PtPd2NiGe4 in Pm, -0.5% uniaxial strain along [100] / PET-OMat-S (machine-learned potential) / atomic volume: 16 A^3/atom
IrCo3 in Cmc21, -0.8% biaxial strain in the (001) plane / PET-OMat-S (machine-learned potential) / atomic volume: 12 A^3/atom
HfZrGeTiO8 in I-4 / SevenNet-0 (machine-learned potential) / atomic volume: 11 A^3/atom
Cs2TlSbBr6 in Fm-3m / DFT (PBE) / atomic volume: 43 A^3/atom
VN in F-43m / DFT (PBEsol) / atomic volume: 11 A^3/atom; vs experiment: VN (Fm-3m): volume = 8.79 Å³/atom (diffraction)
WMoO6 in Pc / SevenNet-0 (machine-learned potential) / atomic volume: 14 A^3/atom
MnFePd6 in Fm-3m, +3% biaxial strain in the (001) plane / DFT (PBEsol) / atomic volume: 14 A^3/atom
cuprostibite (Cu2Sb), +0.75% biaxial strain in the (001) plane / PET-OMAD-S (machine-learned potential) / atomic volume: 16 A^3/atom; vs experiment: unstrained Cu2Sb (P4/nmm): volume = 16.28 Å³/atom (diffraction)
orthorhombic ZnSb in Pbca, at 4 GPa / PET-OMat-S (machine-learned potential) / atomic volume: 24 A^3/atom; vs experiment: ZnSb (Pbca) at ambient pressure: volume = 24.41 Å³/atom (diffraction)
MnAl2Te4 in I-42m / DFT (PBE) / atomic volume: 32 A^3/atom
RbO3Br in R3m / DFT (PBE) / atomic volume: 20 A^3/atom
1T-SnSSe / DFT (LDA) / atomic volume: 23 A^3/atom